Computed values

NaCdP (space group P63/mmc) | r2SCAN | volume 22.6 Å³ per atom
AlB2-type ZrB2 (space group No. 191) | vdW-DF-cx | volume 10.2 Å³ per atom; vs experiment: volume 10.18 Å³/atom (diffraction)
Mn4Al3Si (space group No. 123) | PBEsol | volume 12.0 Å³ per atom
BaSrMgWO6 (space group No. 216) | MS1 | volume 13.1 Å³ per atom
SrAgBi (space group P63/mmc) | r2SCAN | volume 30.2 Å³ per atom; vs experiment: volume 29.10 Å³/atom (diffraction)
BaAl2O4 (space group P6322) | r2SCAN | volume 14.9 Å³ per atom; vs experiment: volume 14.88 Å³/atom (diffraction)
NS (space group No. 14), at 3 GPa | r2SCAN+D3(BJ) | volume 14.7 Å³ per atom
Hg3SSe2 (space group P3m1), at 8 GPa | LDA | volume 24.2 Å³ per atom
Al4P2AsSb (space group No. 160), +1.5% biaxial strain in the (0001) plane | r2SCAN+D3(BJ) | volume 23.4 Å³ per atom
orthorhombic RuB2, -0.5% biaxial strain in the (100) plane | vdW-DF3-opt1 | volume 8.9 Å³ per atom; vs experiment: unstrained RuB2 (Pmmn): volume 8.97 Å³/atom (diffraction)
B7N4P3 (space group No. 119) | GFN1-xTB (tight binding) | volume 8.3 Å³ per atom
MgHg2Zn3S6 (space group No. 156), at 1 GPa | r2SCAN | volume 21.8 Å³ per atom
ScIr2In (space group No. 123) | vdW-DF2 | volume 18.1 Å³ per atom
Cs2NaGaF6 (space group No. 225) | B3LYP | volume 17.3 Å³ per atom
Rb2Cu2HfS4 (space group No. 21) | PET-MAD-S 1.6 (machine-learned potential) | volume 24.2 Å³ per atom
Cu2MgSiO4 (space group No. 12) | r2SCAN | volume 10.1 Å³ per atom
AlIn3N4 (space group No. 215) | MACE-MPA-0 (machine-learned potential) | volume 14.5 Å³ per atom
In6N3PAs2 (space group P31m), at 6 GPa | HSE06 | volume 19.7 Å³ per atom
LuMoN3 (space group No. 40) | PBEsol | volume 13.8 Å³ per atom
D019 Ti3Ga | PET-OMat-S (machine-learned potential) | volume 16.4 Å³ per atom; vs experiment: volume 16.54 Å³/atom (diffraction)
Pb2SeTe (space group No. 122) | PBEsol | volume 42.6 Å³ per atom
K3TaO8 (space group No. 121) | PET-OMAD-S (machine-learned potential) | volume 15.0 Å³ per atom
BeCdSi2P4 (space group No. 82) | PET-MAD-S 1.6 (machine-learned potential) | volume 19.0 Å³ per atom
Sc4As3Se (space group No. 65) | MACE-MPA-0 (machine-learned potential) | volume 20.6 Å³ per atom
ZnN2F2 (space group C2/m), at 2 GPa | LDA | volume 11.9 Å³ per atom
FeRh3Al2 (space group No. 123) | HSE06 | volume 13.2 Å³ per atom
CuInGeTe3Se (space group No. 1) | r2SCAN | volume 29.8 Å³ per atom
Ag3PdCu2Sn2 (space group Amm2) | HSE06 | volume 17.0 Å³ per atom
ZnGeO3 (space group No. 38), +2% uniaxial strain along [010] | LDA | volume 13.8 Å³ per atom
Ca4SSe3 (space group P4/mmm) | PBEsol | volume 24.6 Å³ per atom
MgRh2Zn (space group No. 225) | HSE06 | volume 14.0 Å³ per atom
V2Sn (space group I4/mmm), at 6 GPa | PBEsol | volume 14.9 Å³ per atom